crystal	space group	case	theory	V/N [Å3/atom]	experimental value
C6H5ClN2	P-1	at a pressure of 2 GPa	rVV10	10.2	C6H5ClN2 (P-1) at ambient pressure: volume 12.61 Å³/atom (123 K, diffraction)